Q: What does r²SCAN give for Ga₃MgY (space group Cmcm)?
A: The interband ε2 (3 eV) is 21 and the interband ε2 (5 eV) is 7.8.

Q: What does r²SCAN give for Ga₃Pd₂RhHf₃ (space group P6̄)?
A: The mean Bader basin volume (Hf) is 13.8 Å³, the mean Bader basin volume (Rh) is 21.4 Å³, the mean Bader basin volume (Pd) is 20.4 Å³ and the mean Bader basin volume (Ga) is 16.1 Å³.

Task: estimate the r2SCAN shifted to the HSE06 gap + spin-orbit coupling result for PbLiRb₂Br₅ (space group Cmc2₁).
Answer: refractive index at long wavelengths 1.88, electronic permittivity 3.55, refractive index at 589 nm 1.96, birefringence at long wavelengths 0.056, birefringence at 589 nm 0.071 and Abbe number 16

Q: What does r2SCAN + spin-orbit coupling give for In₂ZnCu₂S₅ (space group Cm)?
A: The valence spin splitting is 0.00 meV, the valence spin splitting coefficient α is 0.06 eV Å, the conduction spin splitting is 0.00 meV and the conduction spin splitting coefficient α is 0.10 eV Å.

Task: estimate the r²SCAN result for SnIn₃Au₈ (space group Cm).
Answer: resistivity times mean free path along worst axis 19.4 ×10⁻¹⁶ Ω m²

Task: estimate the r2SCAN+U result for CaTi2O4-type Cr₂MgO₄.
Answer: electron effective mass 2.90 m_e

Q: What does r2SCAN+U give for VAlO₃ (space group P2₁/m)?
A: The field gradient Vzz (Al) is -2.11 ×10²¹ V/m², the field gradient's asymmetry (Al) is 0.56, the quadrupole coupling size (Al) is 7.49 MHz, the highest NQR line (Al) is 2.13 MHz, the field gradient Vzz (V) is 6.13 ×10²¹ V/m² and the field gradient's asymmetry (V) is 0.44.

Task: estimate the r²SCAN result for AlPd₂Mg₃La₂ (space group Cm).
Answer: electrons per atom (filled shells, Al 3p) 2.5 and band centre from the Fermi level (filled shells, Al 3p) -2.16 eV

Task: estimate the r2SCAN+rVV10 result for MgS₂O₆·6H₂O (space group P1̄).
Answer: hole mass (at 4° from c) 2.4 m_e, hole mass (at 6° from the normal to the ac plane) 32 m_e and hole mass (at 3° from the normal to the bc plane) 42 m_e

Task: estimate the r²SCAN result for BaZnF6 (space group R-3m).
Answer: electron density of states mass 13 m_e, effective density of conduction states at 300 K 1.2e+21 per cm³, distance to the next conduction band of its spin 0.00 eV, hole mass 3.9 m_e, hole density of states mass 4.8 m_e and effective density of valence states at 300 K 2.6e+20 per cm³

Q: What does r²SCAN give for Ag₂ZrP₂O₈ (space group P3̄)?
A: The electrons per atom (filled shells, O 2p) is 5.0 and the band centre from the valence band top (filled shells, O 2p) is -3.50 eV.

Q: What does r²SCAN give for Pd₆La₂B (space group P3̄m1)?
A: The quadrupole coupling size (Pd) is 179 MHz, the highest NQR line (Pd) is 47.9 MHz, the field gradient Vzz (B) is -0.52 ×10²¹ V/m², the field gradient's asymmetry (B) is 0.00, the quadrupole coupling size (B) is 0.506 MHz and the highest NQR line (B) is 0.253 MHz.

Q: What does r²SCAN give for RhHo₂Si₃ (space group P6₃/mmc)?
A: The permittivity at 633 nm (ε1) is 3.3 and the permittivity at 633 nm (ε2) is 23.

Task: estimate the r²SCAN result for TlAgPd₂ (space group P4/mmm).
Answer: mean Bader basin volume (Pd) 17.2 Å³, mean Bader basin volume (Ag) 16.3 Å³ and mean Bader basin volume (Tl) 18.3 Å³

Task: estimate the r2SCAN+rVV10 result for Rb3AuS2 (space group R-3c).
Answer: electron effective mass 0.54 m_e

Q: What does r2SCAN+rVV10 give for Sn₂TeS₆ (space group P3̄1m)?
A: The bulk over shear modulus is 1.73, the longitudinal sound speed is 3.67 km/s, the transverse sound speed is 2.10 km/s, the mean sound speed is 2.33 km/s, the Debye temperature is 241 K and the minimum lattice thermal conductivity is 0.53 W/(m K).

Task: estimate the r²SCAN result for SnMn₄Ti (space group F4̄3m).
Answer: mean Bader basin volume (Ti) 11.4 Å³, mean Bader basin volume (Mn) 13.8 Å³ and mean Bader basin volume (Sn) 21.0 Å³

Task: estimate the r²SCAN result for MnNiRhAl (space group F-43m).
Answer: interband ε2 (0.5 eV) 27, interband ε2 (0.75 eV) 15, interband ε2 (1 eV) 14, interband ε2 (1.25 eV) 14, interband ε2 (1.5 eV) 17 and interband ε2 (2 eV) 15

Q: What does HSE06 give for NaCuS2 (space group Pnnm)?
A: The theoretical band gap is 1.40 eV.

Task: estimate the r²SCAN result for CrMnCa₂N₄ (space group Pmmn).
Answer: log moment slope with log volume 0.37 and hydrostatic bulk modulus 113 GPa

Task: estimate the r2SCAN+U result for CsMnCl3·2H2O (space group Pcca).
Answer: quadrupole coupling size (Mn) 13.1 MHz, highest NQR line (Mn) 3.88 MHz, field gradient Vzz (O) -14.0 ×10²¹ V/m², field gradient's asymmetry (O) 0.73, quadrupole coupling size (O) 8.69 MHz and highest NQR line (O) 2.40 MHz

Task: estimate the r²SCAN result for Ca4CuZn (space group P4/mmm).
Answer: reflectance (450 nm) 44 %, reflectance (550 nm) 74 %, reflectance (633 nm) 76 % and reflectance (650 nm) 75 %

Task: estimate the r²SCAN result for NpNa₂K₃O₆ (space group C2/m).
Answer: hole mass (at 3° from [101]) 4.5 m_e, hole mass (along b) 6.2 m_e and hole mass (at 6° from [10−1]) 11 m_e

Experimentally, Li2O2 (P63/mmc) has an optical gap of 3.0 eV (powder, 295 K, UV/Vis diffuse reflectance).
Q: What does HSE06 give for Li₂O₂ (space group P6̄m2)?
A: The theoretical least direct gap is 4.50 eV and the theoretical band gap with spin-orbit coupling is 3.91 eV.

Q: What does r²SCAN give for La2AlSi2 (space group Pbam)?
A: The colour CIELAB (L*) is 79, the colour CIELAB (a*) is 0.00, the colour CIELAB (b*) is 4 and the colour CIELAB (C*) is 4.

Q: What does r²SCAN give for IrCo₂ (space group Cmcm)?
A: The magnetic moment is 1.52 μB/atom.

Q: What does r²SCAN give for Gd2UN4 (space group Pbam)?
A: The nearest neighbours (U–N) is 2.06 Å and the nearest neighbours (Gd–N) is 2.35 Å.

Q: What does r²SCAN give for In₄Ag₂Sr₃ (space group C2/m)?
A: The colour CIELAB (L*) is 83, the colour CIELAB (a*) is -3, the colour CIELAB (b*) is 11 and the colour CIELAB (C*) is 12.

Task: estimate the r²SCAN result for ZnK₃B₅O₁₀ (space group P2₁/c).
Answer: formation energy -2.45 eV/atom

Q: What does r2SCAN+rVV10 give for CdAgKSe₂ (space group Cmme)?
A: The mean Bader charge (K) is 0.84 e, the mean Bader charge (Ag) is 0.16 e, the mean Bader charge (Cd) is 0.74 e and the mean Bader charge (Se) is -0.87 e.

Task: estimate the r2SCAN+rVV10 result for SnCaP (space group P4/nmm).
Answer: elastic constant (C11) 89.7 GPa, elastic constant (C12) 56.7 GPa, elastic constant (C13) 17.5 GPa, elastic constant (C33) 119 GPa, elastic constant (C44) 26.7 GPa and elastic constant (C66) 51.6 GPa

Q: What does r2SCAN+rVV10 give for KCrSnSe4 (space group Pm)?
A: The energy above hull is 0.0 meV/atom, the cohesive energy is 3.58 eV/atom, the density is 4.52 g/cm³ and the formation energy with spin-orbit coupling is -0.869 eV/atom.